Ga2YKSb2 (Pmm2) by SevenNet-l3i5 (machine-learned potential) (remark: doubtful: it relaxed to a cell whose proportions differ from the given one's by over 8%) → volume 30 A^3/atom
K2CuAs (Cmcm), at 3 GPa by PBE → volume 26 A^3/atom
CuAl (R-3m) by revPBE → volume 14 A^3/atom; vs experiment: CuAl (C2/m): volume = 14.03 Å³/atom (diffraction)
Gd3MnAlS7 (P63) by PBE+U → volume 21 A^3/atom
CSi3 (P3m1) by Tersoff (force field) → volume 14 A^3/atom
InCuCl4 (P2/m) by LDA → volume 21 A^3/atom
PdLi2O2 (C2/m) by MACE-MPA-0 (machine-learned potential) → volume 11 A^3/atom; vs experiment: PdLi2O2 (Immm): volume = 10.41 Å³/atom (diffraction)
TiHfC (R3m), -1% biaxial strain in the (0001) plane by MACE-MPA-0 (machine-learned potential) → volume 15 A^3/atom
In3GaSbP3 (R3m) by r²SCAN → volume 26 A^3/atom
AgBiSbCl (R3m), at 1 GPa by PET-OMat-S (machine-learned potential) → volume 34 A^3/atom
RuOS (Pmn21), +1.6% biaxial strain in the (001) plane by PBEsol → volume 12 A^3/atom
Nb2TaZrN4 (Pmm2), -1% biaxial strain in the (001) plane by r²SCAN → volume 11 A^3/atom
orthorhombic dibismuth triselenide (Pnma) by PET-OMat-S (machine-learned potential) → volume 30 A^3/atom; vs experiment: volume = 28.11 Å³/atom (diffraction)
TiLi4CO6 (C2) by MACE-MPA-0 (machine-learned potential) → volume 10 A^3/atom
Ni17Ho2C3 (R-3m) by PBE → volume 12 A^3/atom
MoNb (Cmmm) by PET-OMAD-S (machine-learned potential) → volume 16 A^3/atom